{"formula": "monoclinic InHgAs", "sg": "C2/m, No. 12", "case": "+1.2% [001] uniaxial strain", "xc": "DFT (LDA)", "density of states within about 0.2 eV of the Fermi energy [states/eV per atom]": 0.301}
{"formula": "orthorhombic PdZrSi", "sg": "Pnma, No. 62", "case": "pressurized to 6 GPa", "xc": "DFT-PBEsol", "average volume per atom [A^3/atom]": 16}
{"formula": "Heusler MnCo2Si", "sg": "Fm-3m", "case": "-2.4% biaxial strain in the (001) plane", "xc": "DFT-PBEsol", "D_calc [g/cm^3]": 7.922, "average nearest-neighbour interatomic distance [Å]": 2.393, "d_min(Si–first shell) [Å]": 2.393, "maximum first-shell Si–neighbour separation r_max [Å]": 2.393, "strain along the (001) plane normal [%]": 2.970}
{"formula": "rhombohedral Al₂ZnSe₄", "sg": "R3̄m, No. 166", "xc": "r2SCAN-L", "computed VBM–CBM gap [eV]": 1.4, "measured": "Al2ZnSe4 (I-4): band gap 3.52 eV (at 13 K, by optical spectroscopy, on a single crystal)"}
{"formula": "InGaP2", "sg": "P3m1", "case": "+1.5% biaxial strain in the (0001) plane", "xc": "DFT-HSE06", "computed VBM–CBM gap [eV]": 1.1, "measured": "unstrained InGaP2 (phase not stated): band gap 1.8 eV"}
{"formula": "orthorhombic AuCa₂P", "sg": "Cmcm, No. 63", "xc": "DFT-r2SCAN", "D_calc [g/cm^3]": 4.806, "average nearest-neighbour interatomic distance [Å]": 2.859, "a [Å]": 4.080, "b lattice parameter [Å]": 19.14, "c [Å]": 5.452, "average distance from the P site to its 6 nearest neighbors [Å]": 2.817}
{"formula": "tetragonal ZnMgSrSi₂", "sg": "P4₂/mmc, No. 131", "xc": "PET-OMat-S (machine-learned potential)", "average volume per atom [A^3/atom]": 21}
{"formula": "wolframite-type VInO₄", "case": "(001) in-plane biaxial strain of +1.6%", "xc": "PET-OMAD-S (machine-learned potential)", "E_strain [meV per atom]": 4.449, "average in-plane stress (tensile positive) [GPa]": 3.970}